## antiferroelectric KCN
optB86b-vdW, Reuss's bound, as under hydrostatic pressure results
bulk modulus: 18 GPa
observed: KCN (cubic, Fm-3m): bulk modulus = 14.3 GPa (single crystal, 298 K, derived from single-crystal elastic constants)

## α-Mg₃Bi₂ in P3̄m1, No. 164
SCAN results
bulk modulus: 41 GPa
observed: bulk modulus = 38.4 GPa (resonant ultrasound spectroscopy)

## monoclinic Ga₂O₃
r2SCAN0 results
bulk modulus: 198 GPa
observed: bulk modulus = 202 GPa (β)

## stolzite (PbWO₄)
PBEsol, Reuss's bound at 300 K, on the crystal relaxed again in that results
bulk modulus: 69 GPa
observed: bulk modulus = 64 GPa (scheelite type, 298 K, K' fixed at 4)

## Zr₂SnC MAX phase
RPBE results
bulk modulus: 122 GPa

## SrIn₂As₂ in P6₃/mmc, No. 194
PBE0 results
bulk modulus: 51 GPa

## delafossite AgGaO₂ in R3̄m, No. 166
PBE+D3 results
bulk modulus: 146 GPa
observed: bulk modulus = 172 GPa (delafossite, powder, high-pressure X-ray diffraction)

## alpha-Zr in P6₃/mmc, No. 194
r2SCAN results
bulk modulus: 95 GPa
observed: bulk modulus = 94.9 GPa (298 K)

## rock-salt HfC
AM05 results
bulk modulus: 255 GPa
observed: bulk modulus = 241 GPa (298 K)

## spinel CdCr₂Se₄
RPBE results
bulk modulus: 59 GPa
observed: bulk modulus = 81 GPa (powder, 300 K, synchrotron XRD in helium)

## Mg7Si4O14(OH)2 in C2
vdW-DF2 results
bulk modulus: 126 GPa
observed: Mg1.75SiH0.5O4 (alloy, hydrous wadsleyite, Imma): bulk modulus = 153 GPa (single crystal, 298 K, K0' fixed at 4, X-ray diffraction)

## sillenite Bi₁₂TiO₂₀
rVV10 results
bulk modulus: 59 GPa

## CuAs2O4 in P42/mbc
BLYP, Reuss's bound, as under hydrostatic pressure results
remark: it relaxed far from the starting structure
bulk modulus: 2 GPa

## CsCl-type FeAl
r2SCAN+rVV10 results
bulk modulus: 111 GPa
observed: bulk modulus = 138 GPa (298 K, isothermal)

## orthorhombic perovskite LaGaO₃
optB86b-vdW, under hydrostatic pressure results
bulk modulus: 165 GPa
observed: bulk modulus = 172 GPa (isothermal equation of state from diffraction to 2.2 GPa)

## filled skutterudite CeOs₄P₁₂
revTPSS results
bulk modulus: 188 GPa
observed: bulk modulus = 150 GPa (filled skutterudite, LaFe4P12 type, x-ray diffraction)